First-principles data

## Ag2GeS3 [P1]
HSE06 hybrid DFT results
calculated electronic band gap: 0.00 eV
expt.: Ag2GeS3 (Cmc21): band gap 2.04 eV (powder, UV-vis diffuse reflectance)

## Yb2Eu2Bi2O [I4/mmm], +4.5% biaxial strain in the (001) plane
HSE06 hybrid DFT results
remark: 4f moments left out
total magnetic moment per atom: 2.00 μB per atom

## RuPd$_2$NiSi$_4$ [Pm], -1% uniaxial strain along [010]
HSE06 hybrid DFT results
calculated electronic band gap: 0.00 eV

## hexagonal triuranium octaoxide, started as P-62m
OFR2 results
largest local magnetic moment (spin contribution): 0.720 μB

## In$_4$NAsBi$_2$ [P3m1]
PET-OMat-S (machine-learned potential) results
lowest zone-centre optic mode frequency (negative when imaginary): 15.43 cm⁻¹

## FeMn$_2$PtNi$_4$ [Pmmm]
DFT (PBEsol) results
remark: not the ground state; doubtful: it relaxed to a cell whose proportions differ from the given one's by over 8%
volume: 11.5 A^3/atom

## P4S9 [P21/c], +2% uniaxial strain along [100], other dimensions held
r2SCAN+D3(BJ) results
average nearest-neighbor distance ⟨d$_{NN}$⟩: 2.016 Å
minimum distance from S to its nearest neighbors: 1.912 Å
maximum first-shell bond length around sulfur: 2.117 Å

## Ca$_2$La$_3$YO$_8$ [Amm2]
MACE-MPA-0 (machine-learned potential) results
formation enthalpy: -3.10 eV atom⁻¹